{"compound": "KAgTe2", "space_group": "P4/mbm", "method": "HSEsol", "theoretical energy gap [eV]": 0.56}
{"compound": "SrNb2O6", "space_group": "Pmm2", "method": "DFT-r2SCAN", "crystal density [g/cm3]": 4.94, "ΔE vs. competing phases [meV atom⁻¹]": 40, "atomisation energy per atom [eV/atom]": 6.61, "measured": "SrNb2O6 (monoclinic, P21/c): density = 5.11 g/cm³ (298 K)"}
{"compound": "Cr4NiAs5", "space_group": "C2", "method": "DFT-r2SCAN", "crystal density [g/cm3]": 6.58, "atomisation energy per atom [eV/atom]": 3.62, "DOS at E_F [per eV per atom]": 0.422}
{"compound": "RbKLaNbO5", "space_group": "P4/nmm", "method": "DFT-r2SCAN", "volume per atom [A^3/atom]": 17.4}
{"compound": "NbI4F", "space_group": "I4/m", "method": "r2SCAN+rVV10", "crystal density [g/cm3]": 5.11, "atomisation energy per atom [eV/atom]": 3.31}
{"compound": "MgZr2Ni2", "space_group": "P4/mbm", "method": "DFT-r2SCAN", "net magnetic moment μ [Bohr magnetons per atom]": 0.00}
{"compound": "RbKTlGa2", "space_group": "I4/mmm", "method": "DFT-r2SCAN", "crystal density [g/cm3]": 4.98, "ΔE vs. competing phases [meV atom⁻¹]": 17, "atomisation energy per atom [eV/atom]": 2.07}
{"compound": "NaTiO2", "space_group": "Pmmn", "method": "DFT-r2SCAN", "net magnetic moment μ [Bohr magnetons per atom]": 0.00}
{"compound": "Li2TiO3", "space_group": "C2/m", "system": "without spin polarization", "method": "r2SCAN+U", "volume per atom [A^3/atom]": 8.8, "measured": "Li2TiO3 (C2/c): volume = 8.86 Å³/atom (diffraction)"}
{"compound": "Mg3Ni4O8", "space_group": "R-3m", "method": "DFT-r2SCAN", "maximum local magnetic moment [Bohr magnetons]": 1.65, "magnetization [T]": 0.00, "E(lowest non-FM order) − E(FM) [meV per magnetic atom]": -3}
{"compound": "B2O3", "space_group": "P2_1", "method": "r2SCAN+rVV10", "crystal density [g/cm3]": 2.61, "ΔE vs. competing phases [meV atom⁻¹]": 54, "atomisation energy per atom [eV/atom]": 6.76, "measured": "B2O3 (amorphous): density = 1.84 g/cm³ (glass, relative density); B2O3 (phase not stated): cohesive energy = 3145.7 kJ/mol (298.15 K, enthalpy of atomisation at 298 K)"}
{"compound": "Ba3Zn2As4", "space_group": "C2/m", "method": "DFT-r2SCAN", "enthalpy of formation [eV/atom]": -1.05}
{"compound": "LiSrAs", "space_group": "P4/nmm", "method": "DFT-r2SCAN", "volume per atom [A^3/atom]": 23.3, "measured": "LiSrAs (Pnma): volume = 23.13 Å³/atom (295 K, diffraction)"}
{"compound": "TlMoCl4", "space_group": "C2/m", "method": "r2SCAN+rVV10", "net magnetic moment μ [Bohr magnetons per atom]": 0.00}
{"compound": "Li2CuN", "space_group": "P-3m1", "method": "DFT-HSE06", "volume per atom [A^3/atom]": 10.7}
{"compound": "Rb2CaMgH6", "space_group": "Fm-3m", "method": "DFT-r2SCAN", "volume per atom [A^3/atom]": 15.8}